SnGeSSe [Pmc21] by rev-vdW-DF2 -> unit-cell parameter a 3.914 Å, b-axis length 4.494 Å, c 10.99 Å, D_calc 5.195 g/cm^3, mean distance to the closest neighbouring atom 2.574 Å, shortest bond length from Ge to its first coordination sphere 2.508 Å
trigonal GeSi₂ [P3m1], biaxially strained by -1.6% in the (11-20) plane by GGA-PBEsol -> unit-cell parameter a 3.855 Å, c 9.374 Å, D_calc 3.503 g/cm^3, mean distance to the closest neighbouring atom 2.346 Å, shortest bond length from Si to its first coordination sphere 2.324 Å, distance from silicon to the furthest atom in its first coordination sphere 2.379 Å
monoclinic Na₃BN₂ [P2₁/c], biaxially strained by +1.6% in the (100) plane by r²SCAN -> unit-cell parameter a 5.620 Å, b-axis length 8.011 Å, c 7.937 Å, D_calc 2.160 g/cm^3, mean distance to the closest neighbouring atom 1.895 Å, shortest bond length from N to its first coordination sphere 1.349 Å [measured: Na3BN2 (P21/c): a = 5.724, b = 7.944, c = 7.893 Å (X-ray powder diffraction, on the paper's own axes); unstrained Na3BN2 (monoclinic, P21/c): density 2.15 g/cm³ (X-ray density from lattice parameters)]
monoclinic Ni₃PtGeSi₃ [Pm], biaxially strained by +1% in the (001) plane by GGA-PBEsol -> unit-cell parameter a 5.321 Å, b-axis length 3.457 Å, c 5.687 Å, D_calc 8.383 g/cm^3, mean distance to the closest neighbouring atom 2.326 Å, shortest bond length from Ni to its first coordination sphere 2.247 Å